Simulation summary

Crystal, Symmetry, Case, Functional, Remark, Calculated band gap [eV], observed
ordered Hf0.8Zr0.2Se2, P-3m1, (0001)-plane biaxial strain: +2.4%, optB88-vdW, -, 0.3, -
cubic ScPb2TaO6, -, -, HSEsol, -, 3.6, -
YInGa2O6, R3, -, GW (G0W0 from PBE), -, 4.0, -
3R-MoSe2, R3m, "+1.5% biaxial strain in the (0001) plane, other dimensions held", LDA (VWN), -, 0.7, "MoSe2 (R3m): optical gap 1.54 eV (nanostructure, 1 layer, photoluminescence)"
LaAgPb5, P4/mmm, (001)-plane biaxial strain: -0.75%, DFT (PBE), -, 0.0, -
CaSrO4, C2/m, -, DFT-LDA, -, 2.8, -
Ba2GeO4, I4/mmm, -, HSE06@PBE, -, 3.6, -
Cs2AuTlI6, P4/mmm, -, DFT (PBE), -, 0.0, -
LaLuAl2O6, P4/mmm, at a pressure of 1.5 GPa, HSE06@PBE, -, 4.9, -
C, R-3m, -, revTPSS, -, 0.0, "C (diamond, Fd-3m): band gap 5.47 eV (undoped)"
Ti3Ag, Pm-3m, (001)-plane biaxial strain: +2%, DFT (PBEsol), -, 0.0, -
Al2PCl2Br, P2/m, -, hybrid DFT (HSE06), -, 2.7, -
Au2PdIn, P4/mmm, (001)-plane biaxial strain: -2%, DFT (PBEsol), -, 0.0, -
GaS, -, sheet, PBE0@PBE, -, 4.0, -
Ta2Mo3C5, P-6m2, -, DFT (PBE), -, 0.0, -
Zn2SSe, P3m1, +1% biaxial strain in the (11-20) plane, HSE06@PBE, -, 2.4, -
WTe2, -, "nanosheet, +4% in-plane uniaxial strain perpendicular to the shortest lattice vector", WC, -, 0.0, -
Zr6GaAl5, C2/m, constrained to the Ti6GaAl5 lattice, DFT (PBEsol), -, 0.0, -
CuAu-ordered In0.5Ga0.5P, P-4m2, -, DFT (PBEsol), -, 0.9, In0.5Ga0.5P (phase not stated): band gap 1.83 eV (p-type layer in tandem cell)
H2CdO2, Cm, -1% uniaxial strain along [100], DFT (PBEsol), -, 1.5, "H2CdO2 (P-3m1): band gap 4.45 eV (nanostructure, 40 nm, optical absorption)"
α-Ga2O3, -, -, DFT (r2SCAN), -, 3.4, "band gap 5.1 eV (α, corundum)"
K2AuSbCl6, Fm-3m, -, optB88-vdW, -, 0.2, -
WMo3SeTe7, P3m1, (0001)-plane biaxial strain: -1.5%, PBE0@PBE, -, 1.7, -
ZnSnN2, R3m, at a pressure of 9 GPa, TPSS, -, 0.0, -
CdSnO2, P4mm, -, PBE0@PBE, -, 1.9, -
B20 NiSi, P213, -, SCAN, -, 0.0, "NiSi (Pnma): band gap 0 eV (metallic, no gap)"
BCT-ZnO, -, (001)-plane biaxial strain: +3%, HSE06@PBE, -, 2.4, "unstrained ZnO (wurtzite, P63mc): band gap 3.37 eV"
hexagonal GeSb4Te7, P-3m1, -, PBE0@PBE, "doubtful: the step to a band edge, which was taken from another method's bands, may not hold here", 0.7, "GeSb4Te7 (amorphous): optical gap 0.5 eV (film, optical transmission)"
HfZr2TiN4, Cmme, -, BLYP, -, 0.0, -
AlInO3, R3c, at a pressure of 15 GPa, GLLB-SC, -, 4.7, -
LaHfNO2, I212121, -, hybrid DFT (HSE06), -, 3.5, LaHfNO2 (Pnma): band gap 3.35 eV
CdPO3, R3, uniaxial strain ∥ [0001]: +2.4%, DFT-LDA, -, 1.3, -